crystal	symmetry	case	measured	method	remark	result
Li2CdF6	Fm-3m	-	-	r²SCAN	-	theoretical density 3.398 g/cm^3; mean nearest-neighbour distance 2.180 Å; cell length a 7.773 Å; average Li-site bond length (12 nearest neighbors) 2.749 Å
CaOCl	#12	-	-	MACE-MPA-0+D3(BJ) (machine-learned potential)	-	wavenumber of the lowest-lying optical phonon at the Brillouin zone centre (negative if imaginary) 105.9 cm^-1
MgGeN2	I-42d	at 3 GPa	-	r²SCAN	-	relative volume change -1.746 %
Ti4O	Pm-3m	-	-	PBEsol+DMFT	-	largest screened d-shell local moment in the paramagnetic phase 0.193 Bohr magnetons; largest instantaneous d-shell magnetic moment 1.691 Bohr magnetons; ratio of the quasiparticle effective mass to the band mass 1.245
LiBa2AgP2	P-6m2	-	-	HSE06	-	conduction-band effective mass 0.43 m0
TlHCl	#139	-	-	WC	-	conduction-band effective mass 0.55 m0
Sc2AgSn	#225	-	-	r²SCAN	doubtful: two programs disagree under PBEsol	electron-phonon resistivity at 300 K 91.4 micro-ohm cm
TaMo2	#129	-	-	GGA-PBEsol	-	electron-phonon resistivity at 300 K 4.9 micro-ohm cm
Au5SiSb	#123	-	-	MACE-MPA-0 (machine-learned potential)	-	formation energy 0.02 eV per atom
SnPbGe2Si8	#1	-	-	SevenNet-l3i5 (machine-learned potential)	-	formation energy 0.14 eV per atom
V2B3	#63	uniaxial strain ∥ [100]: +3%	unstrained V2B3 (Cmcm): volume 8.41 Å³/atom (diffraction)	r²SCAN	-	volume 8.4 Å^3/atom
VSn2S5Se	#156	-	-	LDA	doubtful: it includes the strain energy of another functional's geometry	formation energy -0.55 eV per atom
CsBa2TaO5	#71	-	-	r²SCAN	-	wavenumber of the lowest-lying optical phonon at the Brillouin zone centre (negative if imaginary) 57.98 cm^-1; orientationally averaged electronic relative permittivity εr,∞ 3.984; mean long-wavelength refractive index 1.996
GeSc2Te4	#166	-	-	rVV10	-	volume 30.1 Å^3/atom
Al2BiPTe4	#10	-	-	GGA-PBEsol	without LO-TO splitting	highest Γ-point phonon frequency 252 cm^-1
KBrF2	#194	-	-	GGA-PBEsol	-	computed minimum direct energy gap 2.587 eV